We ran r2SCAN on olivine-type Cl<sub>4</sub>Na<sub>2</sub>Zn (at a temperature of 300 K) and found that its κ<sub>L</sub> ∥ a (within one 100 nm grain) is 0.64 W/m-K, its single-grain lattice thermal conductivity κ<sub>l</sub> (b axis, 100 nm grain) is 0.87 W/m-K and its phonon thermal conductivity in the c direction inside one 100 nm grain is 1.1 W/m-K.
When monazite-type O<sub>4</sub>PY is calculated with r2SCAN, the computed bandgap is 6.40 eV. Measurements on O4PY (I41/amd) find an optical gap of 8.55 eV (powder, 7 K, exciton peak in VUV luminescence excitation spectrum).
We ran r²SCAN+U on Rb3Sr2UO6 in C2/m (at 600 K) and found that its lattice thermal conductivity is 1.6 W/m-K, its isotopically pure lattice thermal conductivity is 1.6 W/m-K, its polycrystalline lattice thermal conductivity (100 nm grain size) is 1.4 W/m-K, its phononic thermal diffusivity is 0.76 mm²/s, its constant-volume volumetric heat capacity ρc_v is 2.14 MJ/(m³ K) and its heat-capacity-weighted anharmonic linewidth-to-frequency ratio in percent is 5.4.
When InAl3As4 in P-43m is calculated with r2SCAN, the optical permittivity ε<sub>opt</sub> is 8.98, the ionic dielectric constant is 2.22, the refractive index n is 3.00, the optical birefringence is 0.000, the below-bandgap Fresnel reflectance is 0.250 and the α<sub>el</sub> is 33.5 Å³ per formula unit.